DFT results

With GGA-PBEsol, we obtain for MgZn3S4 [P3m1] an ε(0) of 8.4.
Calculations on orthorhombic strontium lead sulfide Sr₂PbS₃ [Immm] with GGA-PBEsol yield an ε(0) of 31.5.
Calculations on double perovskite Ba₂CdWO₆ with GGA-PBEsol (remark: doubtful) yield an ε(0) of 42.1.
With GGA-PBEsol, we obtain for KHBr2 [I4/mcm] an ε(0) of 7.9.
Calculations on monoclinic Be₂Ge₂P₃Sb [C2] with GGA-PBEsol (remark: doubtful) yield an ε(0) of 14.1.
Calculations on 4H-ZnS with GGA-PBEsol yield an ε(0) of 8.9. Experimentally, ZnS (phase not stated) has a static permittivity of 8.3 (bulk value).
With GGA-PBEsol, we obtain for cubic scandium fluoride ScF₃ [Pm-3m] (-3% uniaxial strain along [110]) an ε(0) of 8.1.
Calculations on monoclinic lithium bismuth tantalum oxide LiBi₄Ta₃O₁₄ [C2/c] with GGA-PBEsol yield an ε(0) of 72.9. Experimentally, it has a static permittivity of 65.1 (polycrystal, 97.6% dense, microwave TE01δ dielectric resonator).
With GGA-PBEsol, we obtain for rhombohedral rubidium potassium cadmium phosphide Rb₂K₂CdP₂ [R-3m] (remark: doubtful) an ε(0) of 8.9.
With BLYP, we obtain for cubic tin mercury sulfide SnHg₃S₄ [P-43m] (remark: doubtful) an ε(0) of 23.2.
With GGA-PBEsol, we obtain for MgZn3Se4 [P-43m] an ε(0) of 9.5.
Calculations on rosiaite (PbSb₂O₆) (+1.5% uniaxial strain along [1-100], other dimensions held) with GGA-PBEsol yield an ε(0) of 17.4.
With r²SCAN, we obtain for monoclinic C₄H₇I₂NSe₂ [Cc] an ε(0) of 5.5.
With GGA-PBEsol, we obtain for tetragonal cesium aluminum fluoride CsAlF₄ [P4/mbm] (on the lattice of RbAlF4) an ε(0) of 6.0.
With GGA-PBEsol, we obtain for tetragonal SrCuSeF [P4/nmm] (remark: doubtful) an ε(0) of 13.1.
Calculations on trigonal strontium sodium sulfide SrNa₂S₂ [P-3m1] with GGA-PBEsol yield an ε(0) of 9.0.
With GGA-PBEsol, we obtain for Mg4S2SeTe [P3m1] an ε(0) of 7.6.
Calculations on orthorhombic Al₂BAs₃ [Imm2] with GGA-PBEsol (remark: doubtful) yield an ε(0) of 12.2.
Calculations on 21H-SiC [P3m1] (-3% biaxial strain in the (0001) plane) with r²SCAN yield an ε(0) of 9.7. In experiments on unstrained SiC (6H, P63mc), the static permittivity is 10 (300 K).
Calculations on cubic KBaBi intermetallic [F-43m] with GGA-PBEsol (remark: doubtful) yield an ε(0) of 10.3.
With GGA-PBEsol, we obtain for half-Heusler TiNiSn [F-43m] (remark: doubtful) an ε(0) of 30.2.
With GGA-PBEsol, we obtain for tetragonal zinc cadmium selenide ZnCd₄Se₅ [I-4] (remark: doubtful) an ε(0) of 12.0.
With GGA-PBEsol, we obtain for monoclinic Li₂CdSiS₂Se₂ [C2] an ε(0) of 8.3.
Calculations on CaC2 [I4/mmm] (+3% biaxial strain in the (001) plane) with GGA-PBEsol yield an ε(0) of 12.0.